PET-OMat-S (machine-learned potential) predicts that TaNi2Si2 in I4/mmm has a volume of 12.9 Å³ per atom.

PBE0 predicts that magnesium cyanamide (MgCN2) in C2/m has a computed band gap of 5.82 eV.

r2SCAN meta-GGA gives Mg2Cd4S3Se3 in P3m1 (+1% biaxial strain in the (0001) plane) a static dielectric constant of 8.5.

DFT-LDA gives CsZnInBr2Cl4 in C2 a mean electron effective mass of 0.56 electron masses.

PET-OMAD-S (machine-learned potential) predicts that Ag4Pt2InAl in P-6m2 has a lowest optical phonon at the zone centre (negative if imaginary) of -29.02 cm⁻¹.

r2SCAN meta-GGA predicts that In3Al4P6As in R3m has a mean electron effective mass of 0.37 electron masses.

GGA-PBEsol predicts that BaLaIr2Ge2 in P4mm (remark: without LO-TO splitting) has a highest zone-center phonon frequency of 228 cm⁻¹.

r2SCAN meta-GGA predicts that MoAsP in Pmn21 has a volume of 17.7 Å³ per atom.

HSE06 hybrid DFT predicts that Ga2AlN3 in P63mc has a computed smallest direct gap of 3.850 eV. Experiment gives Ga2AlN3 (alloy, P63mc) a band gap of 4.09 eV (film, photoluminescence peak).

PET-OMat-S (machine-learned potential) predicts that SnTaGe2 in P3m1 has a formation energy of 0.30 eV per atom.

HSE06 hybrid DFT gives Ta2CrFe in Fm-3m (+2% biaxial strain in the (001) plane) a computed band gap of 0.00 eV.

DD-PBE0 gives In2GaAlP4 in Pm (-1% uniaxial strain along [010]) a computed smallest direct gap of 1.626 eV.

DFT-LDA gives BaCa4Cd in P4/mmm (+1.5% biaxial strain in the (001) plane) a density of states within about 0.2 eV of the Fermi level of 1.187 states/eV per atom.

N12-SX gives CsRbAl2S4 in C2 a computed smallest direct gap of 4.545 eV.

optB88-vdW predicts that Ba2ZrSnO6 in Fm-3m has a computed band gap of 3.89 eV. Experiment gives BaZr0.5Sn0.5O3 (alloy, Pm-3m) a band gap of 4.2 eV (UV-vis diffuse reflectance at room temperature).

HSE06 hybrid DFT gives zinc selenide (ZnSe) in P63/mmc (remark: doubtful) a computed smallest direct gap of 1.741 eV. When ZnSe (F-43m) is measured, the band gap is 2.7 eV (p-type).

AM05 gives PdAgZn2 in Fm-3m a density of states within about 0.2 eV of the Fermi level of 0.296 states/eV per atom and a mean Fermi velocity of 11.83 10⁵ m/s.

PET-OMat-S (machine-learned potential) gives Na2LiInBr2Cl4 in P1 (-0.8% uniaxial strain along [100]) a volume of 27.8 Å³ per atom.

PET-OMat-S (machine-learned potential) gives Cd2Hg2SeSTe2 in Pm a bulk modulus of 39 GPa.

TM predicts that IrPtGe in P-62m has a density of states within about 0.2 eV of the Fermi level of 0.797 states/eV per atom.

PET-OMat-S (machine-learned potential) gives PbCdSe2 in P-4m2 (remark: without LO-TO splitting) a highest zone-center phonon frequency of 165 cm⁻¹.

vdW-DF-cx gives BaScAgTe2Se in Cmcm a computed band gap of 0.55 eV.

HISS predicts that MnInAl2 in I4/mmm (remark: doubtful; without LO-TO splitting) has a highest zone-center phonon frequency of 237 cm⁻¹.

HISS gives MnCuZn6 in P4/mmm a volume of 14.3 Å³ per atom.

r2SCAN meta-GGA gives Zr4AlAsN2 in P-6m2 a volume of 16.2 Å³ per atom.

HISS predicts that Al3P2As in Pmn21 (on the lattice of Ga3P2As) has a computed smallest direct gap of 2.266 eV.

HSE06 hybrid DFT predicts that ordered WS0.5Te1.5 in P-3m1 has a computed smallest direct gap of 1.459 eV and a hole mass (harmonic mean over directions) of 0.580 m_e.

HSE06 hybrid DFT predicts that Ti2Ni in I4/mmm (+2.4% biaxial strain in the (001) plane) has a lowest optical phonon at the zone centre (negative if imaginary) of 160.1 cm⁻¹.

r2SCAN+SOC predicts that YPd2Al3 in P6/mmm has a formation energy of -0.91 eV per atom.

PET-MAD-S 1.6 (machine-learned potential) predicts that CaMgS2 in P4/mmm (+3.6% biaxial strain in the (001) plane) has an energy relative to the unstrained cell of 22.94 meV/atom and a mean in-plane stress, positive in tension of 4.532 GPa.

MACE-MPA-0 (machine-learned potential) predicts that Sr4ZnAu in P4/mmm has a lowest optical phonon at the zone centre (negative if imaginary) of 19.96 cm⁻¹.

GGA-PBEsol predicts that PtCu3 in Pm-3m (+3% uniaxial strain along [110]) has a lowest optical phonon at the zone centre (negative if imaginary) of 133.0 cm⁻¹.